Calculated properties

## platinum disulfide (PtS2), 2D sheet
GFN1-xTB (tight binding) results
mean in-plane Young's modulus of the sheet: 50.75 N/m

## tetragonal InLiO in P4/mmm
rSCAN results
density of states within about 0.2 eV of the Fermi level: 0.125 states/eV per atom

## trigonal Al6As5Sb in P3m1, -0.5% (0001) biaxial strain
HSE06@PBE results
computed band gap: 1.15 eV

## 6H-silicon carbide, P63mc (form 2) before relaxation
r²SCAN+D3(BJ) results
remark: doubtful: it includes the strain energy of another functional's geometry
energy relative to the P63mc (form 1) structure: -0.08 meV/atom

## tetragonal Sr3FeWO7 in I4mm, sheared by +5.4% between the [001] and [110] axes
PBE results
mean distance to the nearest neighbour: 2.094 Å
shortest distance from O to its first shell of neighbours: 1.869 Å
longest distance from O to its first shell of neighbours: 2.037 Å

## tetragonal copper indium telluride (CuInTe2) in P4/mmm
PBE+D3 results
density of states within about 0.2 eV of the Fermi level: 0.489 states/eV per atom
mean Fermi velocity: 7.391 10⁵ m/s
energy relative to the I-42d structure: 204.6 meV/atom

## trigonal titanium disulfide (TiS2) in P-3m1, +3% (0001) biaxial strain
r²SCAN+rVV10 results
volume: 20.1 Å³/atom
measured: unstrained TiS2 (P-3m1): volume = 18.96 Å³/atom (diffraction)

## monoclinic MgZn3O4 in Pm
PBEsol results
energy relative to the Cc order: 0.036 meV/atom

## trigonal YLuAl2O6 in P-3m1
PBEsol results
mean electron effective mass: 0.39 m_e

## orthorhombic TiNbVN3 in Imm2, uniaxially strained by +1.5% along [100]
SevenNet-l3i5 (machine-learned potential) results
energy relative to the unstrained cell: 1.824 meV/atom
uniaxial stress, positive in tension: 3.971 GPa

## trigonal HfMoCN in P3m1
MACE-MPA-0 (machine-learned potential) results
remark: doubtful: it relaxed to a cell whose proportions differ from the given one's by over 8%
elastic constant C44: 108.2 GPa

## LiSbSe2, sheet, +2% biaxial strain in its plane
LDA results
electron affinity: 5.09 eV

## BaMn2SnO6 in P4/mmm, at 1.5 GPa
PBEsol results
net magnetic moment: 0.60 μB/atom

## rock-salt strontium telluride in Fm-3m
PET-OMat-S (machine-learned potential) results
remark: without LO-TO splitting
highest zone-center phonon frequency: 110 cm-1

## rhombohedral zinc chloride (ZnCl2) in R-3m, 0.5 GPa
PBE+D3(BJ) results
lowest optical phonon at the zone centre (negative if imaginary): 122.9 cm⁻¹
mean electronic relative permittivity: 3.623

## monoclinic Ga2AlInAsBi3 in Cm, uniaxially strained by +1% along [010]
PET-OMat-S (machine-learned potential) results
volume: 32.6 Å³/atom